## BiZrEr [P4/nmm, tetragonal]
PET-OMat-S (machine-learned potential) results
volume: 26.5 Å³ per atom

## Se [Pm-3m], at 1.5 GPa
WC results
volume: 21.3 Å³ per atom
lab value: Se (P21/c) at ambient pressure: volume = 30.13 Å³/atom (diffraction)

## Sn2AgNi3Sb [Cm, monoclinic], biaxial ε∥ = -1.5%, (100) plane
r²SCAN+rVV10 results
volume: 16.8 Å³ per atom

## NbHfSe3Te [Pm, monoclinic]
rVV10 results
volume: 25.3 Å³ per atom